Computed values

| Formula | Symmetry | Functional | Volume [Å³ per atom] | experiment |
|---|---|---|---|---|
| cubic NbSe₂ | Fd3̄m | DFT-r2SCAN | 23 | NbSe2 (P-6m2): volume = 22.24 Å³/atom (diffraction) |
| hexagonal Ba₂Al₂GeSi | P6̄m2 | DFT-r2SCAN | 28 | - |
| orthorhombic NbGaGe | Fdd2 | DFT-r2SCAN | 16 | - |
| monoclinic NiBi₆Br | Cm | r2SCAN+rVV10 | 32 | - |
| tetragonal LiCu₂TaS₄ | P4̄2m | DFT-r2SCAN | 23 | - |
| orthorhombic MoPtSi | Pnma | DFT-r2SCAN | 14 | - |
| LiBrO3·H2O | P1 | vdW-DF3-opt2 | 11 | - |
| monoclinic Sr₃MgGe₂O₈ | C2/c | DFT-r2SCAN | 14 | - |
| 1T-MoS2 | P-3m1 | r2SCAN+rVV10 | 18 | MoS2 (R3m): volume = 17.68 Å³/atom (diffraction) |
| monoclinic Ca₂Mn₄As₃P | C2/m | r2SCAN+rVV10 | 21 | - |
| orthorhombic TbMnO₃ | Cmcm | DFT-r2SCAN | 11 | TbMnO3 (Pnma): volume = 11.43 Å³/atom (diffraction) |
| cubic HfPtSn | F4̄3m | DFT-r2SCAN | 21 | volume = 20.94 Å³/atom (diffraction) |